First-principles data

Compound	Symmetry	System	Method	Remark	Result	experiment
CaLaRu₄P₄ (calcium lanthanum ruthenium phosphide)	Cmmm, #65	-	LDA	-	heat of formation -1.03 eV per atom	-
Ca-Cu-Sn compound CaCu₂Sn	P4/mmm, #123	-	r2SCAN+SOC	-	mean density of states in a window of roughly ±0.2 eV centred on E_F 0.401 states/eV per atom; average electron speed at the Fermi level 8.248 10⁵ m/s	-
NaLiTe (sodium lithium telluride)	P4₂/mmc, #131	-	PBEsol	-	lowest zone-centre optic mode frequency (negative when imaginary) 58.24 cm^-1; direction-averaged optical dielectric constant 4.642; isotropically averaged refractive index n(λ → ∞) 2.154; Δn (n_e − n_o) 0.001	-
V-Ru-Mo compound V₆RuMo	P4/mmm, #123	-	rMS-RPBEl	-	mean density of states in a window of roughly ±0.2 eV centred on E_F 0.976 states/eV per atom	-
V-Pt compound VPt₅	P4/mmm, #123	-	PBEsol	-	calculated energy band gap 0.00 eV	-
In2Al2PSb3	P3m1	-	rMS-RPBEl	-	heat of formation -0.16 eV per atom	-
α-MgCl2	R-3m	+5.4% shear strain between [1-100] and [11-20]	SevenNet-l3i5+D3(BJ) (machine-learned potential)	without LO-TO splitting	highest phonon wavenumber at q = 0 (without LO–TO splitting) 335 cm^-1	-
rock-salt zirconium nitride	-	uniaxial strain ε = -1.5% along [111]	HSE06	-	calculated energy band gap 0.00 eV	unstrained ZrN (Fm-3m): band gap 0 eV (a metal, no gap)